GeSi6C [P3m1]
functional: r²SCAN+SOC
volume per atom: 18 Å3/atom

intermetallic MgNbIrZn [F-43m]
functional: DFT-r2SCAN
volume per atom: 16 Å3/atom

rocksalt TiN, +2% biaxial strain in the (111) plane
functional: MEAM (force field)
volume per atom: 10 Å3/atom
expt.: unstrained TiN (Fm-3m): volume 9.49 Å³/atom (diffraction)

intermetallic AuCu4In2Sn [Pmm2]
functional: DFT-r2SCAN
volume per atom: 18 Å3/atom

nickel molybdenum phosphide (NiMoP2) [P6_3/mmc]
functional: DFT-r2SCAN
volume per atom: 13 Å3/atom

ZnAlAsS [R3m]
functional: DFT-PBEsol
volume per atom: 21 Å3/atom

rocksalt RbI
functional: DFT (LDA)
volume per atom: 45 Å3/atom
expt.: volume 49.47 Å³/atom (diffraction)

strontium tantalum oxide (SrTa2O6) [P-31m]
functional: DFT (LDA)
volume per atom: 14 Å3/atom
expt.: SrTa2O6 (Pnma): volume 13.12 Å³/atom (diffraction)

intermetallic MoRh [P-6m2]
functional: PET-MAD-S 1.6 (machine-learned potential)
volume per atom: 15 Å3/atom

lanthanum nickel silicide (LaNiSi) [I4_1md]
functional: MS1
volume per atom: 20 Å3/atom

AsSI [P3m1]
functional: HSE06+D3
volume per atom: 27 Å3/atom

ordered Hg0.25Zn0.75S [Cm]
functional: DFT-HSE06
volume per atom: 21 Å3/atom

La2NdYPd4 [Cm]
functional: rVV10+U
volume per atom: 25 Å3/atom

intermetallic Ag2Cu [I4/mcm]
functional: PET-OMAD-S (machine-learned potential)
volume per atom: 15 Å3/atom

GaAl5N4P2 [P3m1], at 1.5 GPa
functional: DFT-PBEsol
volume per atom: 13 Å3/atom

Rb3Bi3Te2SSe3 [Cm]
functional: PET-OMat-S (machine-learned potential)
volume per atom: 35 Å3/atom

K2ScBO4 [I-4]
functional: DFT-r2SCAN
volume per atom: 14 Å3/atom

Si3P4 [P31c]
functional: DFT-PBEsol
volume per atom: 20 Å3/atom

intermetallic V2Ru2Pt3Au [Fmmm]
functional: DFT-PBEsol
volume per atom: 14 Å3/atom

γ-TiAl
functional: r²SCAN+D3(BJ)-ATM
volume per atom: 16 Å3/atom

CrB-type MoB, -1.6% biaxial strain in the (001) plane
functional: rev-vdW-DF2
volume per atom: 10 Å3/atom
expt.: unstrained MoB (I41/amd): volume 10.23 Å³/atom (diffraction)

cesium lutetium cadmium bromide (CsLuCdBr6) [P312]
functional: DFT (LDA)
volume per atom: 36 Å3/atom

lead tin telluride (PbSnTe2) [R3m], +1.2% uniaxial strain along [1-100]
functional: DFT (LDA)
volume per atom: 33 Å3/atom

intermetallic Ti3Mn [Immm]
functional: DFT-HSE06
volume per atom: 15 Å3/atom

Ni3Sn-type Ti3In
functional: DFT-PBEsol
volume per atom: 17 Å3/atom

InAl2BP4 [P3m1]
functional: DFT-r2SCAN
volume per atom: 20 Å3/atom

hafnium niobium nitride (HfNb2N) [P4/nmm], +1% biaxial strain in the (001) plane
functional: DFT-HSE06
volume per atom: 15 Å3/atom

KLi2Sb [R3m]
functional: DFT-PBEsol
volume per atom: 30 Å3/atom

KPS2 [P-3m1]
functional: DFT (LDA)
volume per atom: 20 Å3/atom

chromium tantalum carbide (Cr2Ta2C3) [C2/m], +1% biaxial strain in the (010) plane
functional: SevenNet-l3i5 (machine-learned potential)
volume per atom: 11 Å3/atom

cesium potassium magnesium antimonide (CsKMg2Sb2) [P4mm]
functional: DFT (LDA)
volume per atom: 32 Å3/atom

Ni2P [Fm-3m]
functional: DFT-HSE06
volume per atom: 12 Å3/atom
expt.: Ni2P (P-62m): volume 11.17 Å³/atom (diffraction)